Calculated properties

According to r2SCAN+rVV10, trigonal ordered Mg<sub>0.5</sub>Zn<sub>0.5</sub>S in P3m1 (1:1 superlattice) has a cell volume per atom of 20.9 Å³/atom.

At the r²SCAN level, trigonal TaTi in P-3m1 (4:4 superlattice) shows a cell volume per atom of 17.9 Å³/atom.

According to PBEsol, orthorhombic Nb<sub>2</sub>V<sub>2</sub>CrMoAl<sub>2</sub> in Pmn2<sub>1</sub> (2:2 superlattice) has a cell volume per atom of 14.7 Å³/atom.

According to SevenNet-l3i5 (machine-learned potential), monoclinic K<sub>4</sub>Sn<sub>2</sub>Ge<sub>2</sub>As<sub>2</sub>SbP in Cm (1:1 superlattice) has a cell volume per atom of 31.4 Å³/atom.

At the PBEsol level, cubic TaCo<sub>4</sub>Cu in F-43m shows a cell volume per atom of 11.5 Å³/atom.

At the r²SCAN level, tetragonal Zn<sub>2</sub>VSe<sub>4</sub> in I-4 shows a cell volume per atom of 24.3 Å³/atom.

At the PET-OMat-S (machine-learned potential) level, orthorhombic La<sub>4</sub>Pd<sub>4</sub>CuAg in Pmma (2:2 superlattice) shows a cell volume per atom of 24.3 Å³/atom.

Measurements on ZnCN2 (I-42d) find a volume of 13.16 Å³/atom (293 K, diffraction). According to LDA, rhombohedral ZnCN<sub>2</sub> in R-3m has a cell volume per atom of 10.2 Å³/atom.

At the PBEsol level, orthorhombic WFe<sub>3</sub> in Cmcm shows a cell volume per atom of 12.0 Å³/atom.

According to PBEsol, B8 BaO has a cell volume per atom of 19.9 Å³/atom.

At the MACE-MPA-0 (machine-learned potential) level, orthorhombic ZrTiTa<sub>2</sub>Co<sub>2</sub> in Cmme (2:2 superlattice) shows a cell volume per atom of 15.9 Å³/atom.

At the PBEsol level, tetragonal BaPbZn<sub>2</sub>Sb<sub>2</sub>F<sub>2</sub> in P4mm (1:1 superlattice) shows a cell volume per atom of 22.4 Å³/atom.